orthorhombic ordered V2Al0.5Ga0.5 in Cmmm, no. 65 | PET-MAD-S 1.6 (machine-learned potential) | volume per atom 13.9 Å³/atom
tetragonal Mo10B4AsP in I422, no. 97 | SOGGA11 | volume per atom 12.7 Å³/atom
hexagonal Sc2Zn3Al in P6_3/mmc, no. 194 | PBEsol | volume per atom 16.5 Å³/atom
orthorhombic Cr3Fe2Al6 in Immm, no. 71 | PBEsol | volume per atom 13.7 Å³/atom
cubic ordered Co2FeSi0.75Ge0.25 in Pm-3m, no. 221 | PBEsol | volume per atom 10.8 Å³/atom
LiCrGe2O6 in C2/c | PBEsol | volume per atom 11.0 Å³/atom; vs expt.: LiCrGe2O6 (P21/c): volume = 10.79 Å³/atom (295 K, diffraction)
hexagonal SrCu2Sn in P6_3/mmc, no. 194 | rev-vdW-DF2 | volume per atom 23.2 Å³/atom
orthorhombic Ti5Pt3 in Cmmm, no. 65 | r2SCAN | volume per atom 15.8 Å³/atom
Ti2NbNi3Cu3Al3 in Imm2 | PBEsol | volume per atom 13.0 Å³/atom
monoclinic ordered Al0.75In0.25Se in Cm, no. 8 | rev-vdW-DF2 | volume per atom 26.2 Å³/atom
Mn8Ga3Ge in Amm2 | PBEsol | volume per atom 12.5 Å³/atom
cubic V6MoSi in Pm-3, no. 200 | OFR2 | volume per atom 13.3 Å³/atom
monoclinic Cd4Zn2Se5Te in Cm, no. 8 | r2SCAN | volume per atom 27.8 Å³/atom
cubic TiPdCuIn in F-43m, no. 216 | MACE-MPA-0 (machine-learned potential) | volume per atom 16.1 Å³/atom
trigonal Ga3NPSb in P3m1, no. 156 | r2SCAN | volume per atom 19.8 Å³/atom
tetragonal AgCuZn2 in I-4m2, no. 119 | r2SCAN | volume per atom 14.1 Å³/atom